compound, space group, case, method, atomic volume [A^3/atom], experimental value
zincblende CdS, "F-43m, no. 216", -, PET-OMat-S (machine-learned potential), 26.1, volume = 24.81 Å³/atom (diffraction)
MgSn5O6, P4mm, +0.8% biaxial strain in the (001) plane, SevenNet-0+D3(BJ) (machine-learned potential), 17.7, -